Calculated properties

## Hf₂In₃ in Fdd2
r2SCAN meta-GGA results
average volume per atom: 21.8 Å3/atom

## FeCu₆Zn₃ in P2₁/m
r2SCAN meta-GGA results
average volume per atom: 12.1 Å3/atom

## ScHf₂N₂ in Immm
r2SCAN meta-GGA results
average volume per atom: 14.0 Å3/atom

## Rb4NpPu3S8 in R-3m
r2SCAN+rVV10 results
average volume per atom: 28.4 Å3/atom

## Mn₄ZnGaN₂ in P6̄m2
r2SCAN meta-GGA results
average volume per atom: 11.9 Å3/atom

## WCrCo2 in P4/mmm
r2SCAN meta-GGA results
average volume per atom: 11.8 Å3/atom

## CsRuOsO₆ in Imma
r2SCAN meta-GGA results
average volume per atom: 14.5 Å3/atom

## La₈Ru₃Rh in Cm
r2SCAN meta-GGA results
average volume per atom: 35.3 Å3/atom

## HfFe4Al8 in I4/mmm
r2SCAN meta-GGA results
average volume per atom: 14.0 Å3/atom

## Cs2Si2S5 in C2/c
r2SCAN+rVV10 results
average volume per atom: 30.0 Å3/atom

## AcMg₂TaN₄ in Pmn2₁
r2SCAN meta-GGA results
average volume per atom: 15.4 Å3/atom

## V4WRu in P4/mmm
r2SCAN meta-GGA results
average volume per atom: 13.6 Å3/atom

## LaNi9Si3 in C2/m
r2SCAN meta-GGA results
average volume per atom: 12.2 Å3/atom

## HfSn2 in Cmcm
r2SCAN meta-GGA results
average volume per atom: 22.7 Å3/atom

## LiPbUCl₆ in P3̄1c
r2SCAN+U results
average volume per atom: 28.4 Å3/atom

## K₃CeY₃Se₈ in R3̄m
r2SCAN+rVV10 results
average volume per atom: 30.5 Å3/atom

## C₅H₃ClN₆Pd in C2/c
r2SCAN+rVV10 results
average volume per atom: 11.4 Å3/atom

## KAsO3 in P212121
r2SCAN meta-GGA results
average volume per atom: 17.6 Å3/atom
lab value: KAsO3 (P21/c): volume = 17.39 Å³/atom (300 K, diffraction)

## Mg₂Cu₃Ge in P6₃/mmc
r2SCAN meta-GGA results
average volume per atom: 14.5 Å3/atom

## CaN₂F₂ in C2/m
r2SCAN+rVV10 results
average volume per atom: 16.6 Å3/atom

## Pr₅Co₁₉B₆ in P6/mmm
r2SCAN meta-GGA results
average volume per atom: 12.6 Å3/atom
lab value: volume = 12.56 Å³/atom (diffraction)

## Ba₅As in C2/m
r2SCAN meta-GGA results
average volume per atom: 55.1 Å3/atom

## Sc₂Pt₉Ga in P4/mmm
r2SCAN meta-GGA results
average volume per atom: 15.5 Å3/atom

## La7Ni16 in I-42m
r2SCAN meta-GGA results
average volume per atom: 16.5 Å3/atom
lab value: volume = 17.06 Å³/atom (diffraction)

## Na2SnIr2S6 in C2/m
r2SCAN meta-GGA results
average volume per atom: 20.4 Å3/atom

## Pt₂Al in Pnma
r2SCAN meta-GGA results
average volume per atom: 14.6 Å3/atom

## Sr2PdIn7 in P-4m2
r2SCAN meta-GGA results
average volume per atom: 27.4 Å3/atom

## Cs2PtSe2 in Immm
r2SCAN+rVV10 results
average volume per atom: 31.5 Å3/atom

## TlAc₃Se₂ in Immm
r2SCAN+rVV10 results
average volume per atom: 34.1 Å3/atom

## Fe₆NiPd₅ in Immm
r2SCAN meta-GGA results
average volume per atom: 13.3 Å3/atom

## PbTe in P6₃/mmc
r2SCAN+rVV10 results
average volume per atom: 34.4 Å3/atom
lab value: PbTe (Fm-3m): volume = 29.18 Å³/atom (diffraction)

## Fe₂Co₇Ni in C2/m
r2SCAN meta-GGA results
average volume per atom: 11.0 Å3/atom